First-principles data

Compound & Symmetry & Case & Theory & Remark & Result & expt. \\
\hline
WAsBr & - & sheet, strained +0.5% along both in-plane axes & rev-vdW-DF2 & without LO-TO splitting & highest zone-center phonon 271 cm⁻¹ & - \\
Ba3HfTi2O9 & P4/mmm & +1% uniaxial strain along [001] & PBE & - & electron effective mass 0.67 electron masses & - \\
Ga$_{3}$Sc$_{2}$AlPN$_{5}$ & P3 & +4.5% (11$\bar{2}$0) biaxial strain & MACE-MPA-0+D3(BJ) (machine-learned potential) & - & volume 13.8 Å³ per atom & - \\
MgCd2Mn3Te6 & P4/mmm & - & PBEsol & - & volume 24.7 Å³ per atom & - \\
FeSb$_{2}$ & Pnnm & Pnn2 starting structure & PBEsol & - & formation energy -0.10 eV per atom & formation enthalpy -15.1 kJ/mol, or -0.0522 eV/atom (298 K) \\
PdNb$_{2}$S$_{3}$Se$_{3}$ & - & sheet & WC & - & density of states within about 0.2 eV of the Fermi level 0.175 states/eV per atom & - \\
TiGeSi & Fdd2 & (001)-plane biaxial strain: +1.6%, cell clamped out of plane & PBE & - & density of states within about 0.2 eV of the Fermi level 0.376 states/eV per atom; energy relative to the unstrained cell 8.771 meV/atom; mean in-plane stress, positive in tension 5.532 GPa & - \\
Ni$_{2}$MnIn & Fm$\bar{3}$m & - & PBEsol & without LO-TO splitting & highest zone-center phonon 230 cm⁻¹ & - \\
cubic BaTiO3 & Pm-3m & - & HSEsol & - & theoretical smallest direct gap 3.208 eV & band gap 3.41 eV (thermal gap from high-temperature equilibrium conductivity (above 600 C), conductivity minimum vs PO2) \\
Ca$_{5}$V$_{5}$O$_{14}$ & P1 & - & PBE+U & - & magnetic moment 0.29 μB per atom & - \\
In$_{2}$GeSiO$_{7}$ & Cm & -1.5% (100) biaxial strain & PBE & - & lowest optical phonon at the zone centre (negative if imaginary) 92.63 cm⁻¹ & - \\
NbSe$_{2}$ & - & sheet, uniaxial Δa/a$_{0}$ = +2%, with a the shortest lattice vector & PBE & - & mean distance to the nearest neighbour 2.613 Å; height between the outermost atoms 3.318 Å; shortest distance from Se to its first shell of neighbours 2.613 Å; longest distance from Se to its first shell of neighbours 2.622 Å; transverse strain in the plane -0.363 % & - \\
MgZnBr$_{4}$ & Cmmm & - & PBE & - & volume 27.6 Å³ per atom & - \\
MgCo$_{2}$O$_{3}$ & Imm2 & - & rSCAN & not the ground state & magnetic moment 1.00 μB per atom & - \\
MgHgZnS$_{3}$ & P3m1 & -1.6% (0001) biaxial strain & HSE06 & - & theoretical smallest direct gap 1.974 eV & - \\
Sc$_{2}$InGaO$_{6}$ & Cm & uniaxial strain ∥ [010]: +1.5% & PBEsol & - & theoretical band gap 2.87 eV & - \\
BaTiO$_{2}$S & Pmm2 & - & PBE0 & doubtful: the step to a band edge, which was taken from another method's bands, may not hold here & theoretical band gap 3.23 eV & - \\
CaPb$_{2}$ & P6$_{3}$/mmc & lattice fixed to that of CaIn$_{2}$ & LDA & - & theoretical band gap 0.00 eV & - \\
BaMoP2O8 & C2/m & +0.8% biaxial strain in the (001) plane & PBEsol & - & energy relative to the unstrained cell 0.526 meV/atom; mean in-plane stress, positive in tension 1.048 GPa & - \\
Mo$_{9}$PtTiCu & P4mm & lattice fixed to that of Mo$_{9}$PtNiCu & PBEsol & - & mean distance to the nearest neighbour 2.680 Å; mean distance from the Ti site to its 12 nearest neighbours 2.804 Å & - \\
Pb$_{2}$BiNbO$_{6}$ & Pmm2 & - & HSEsol & - & theoretical smallest direct gap 2.474 eV & - \\
TaAs & I4$_{1}$md & - & MACE-MPA-0 (machine-learned potential) & - & bulk modulus 200 GPa & - \\
CoWP & Pnma & under 3 GPa pressure & PBE & - & density of states within about 0.4 eV of the Fermi level 0.632 states/eV per atom & - \\
YSc$_{2}$Al$_{2}$N$_{5}$ & Imm2 & - & PBEsol0 & - & theoretical smallest direct gap 2.651 eV & - \\
Ga$_{2}$BN$_{2}$Sb & P3m1 & - & rev-vdW-DF2 & - & volume 14.1 Å³ per atom & - \\
InAlO$_{3}$ & R32 & +1% (10$\bar{1}$0) biaxial strain & HSE06@PBE & - & theoretical smallest direct gap 4.454 eV & - \\
NiS & Fm$\bar{3}$m & uniaxial strain ∥ [111]: +3% & PET-OMat-S (machine-learned potential) & - & volume 13.3 Å³ per atom & unstrained NiS (R3m): volume 13.96 Å³/atom (diffraction) \\
Co2NiAg2CuAl6 & Pmm2 & - & PBEsol & - & magnetic moment 0.06 μB per atom & - \\
BaNi2PAs & P4mm & spins ferromagnetic & TPSS & doubtful: it includes the strain energy of another functional's geometry & formation energy -0.63 eV per atom & - \\
Hf2Zr3NbN6 & P3m1 & - & PBEsol & - & lattice constant a 3.113 Å; lattice constant c 16.32 Å; density 9.788 g/cm³; mean distance to the nearest neighbour 2.239 Å; shortest distance from Hf to its first shell of neighbours 2.227 Å; longest distance from Hf to its first shell of neighbours 2.283 Å & - \\
Ge2InSbTe5 & P3m1 & +0.8% uniaxial strain along [1-100] & r2SCAN+rVV10 & - & lattice constant a 4.231 Å; lattice constant c 17.37 Å; density 6.324 g/cm³; mean distance to the nearest neighbour 2.900 Å; shortest distance from In to its first shell of neighbours 2.894 Å; longest distance from In to its first shell of neighbours 3.115 Å & unstrained Ge2InSbTe5 (trigonal, P-3m1): density 6.4356 g/cm³ (X-ray density from lattice parameters) \\
Ru2PtAgAl2 & P4mm & - & PBE & - & density of states within about 0.2 eV of the Fermi level 0.481 states/eV per atom; spin polarisation near the Fermi level 11.18 %; largest spin moment on one atom 1.423 μB & - \\